compound & observed & functional & formation energy [eV per atom] \\
\hline
CrB-type ZrPd & ZrPd (Cm): formation enthalpy = -122.6 kJ/mol (high-temperature mixing calorimetry at 1400 K) & r²SCAN & -0.68 \\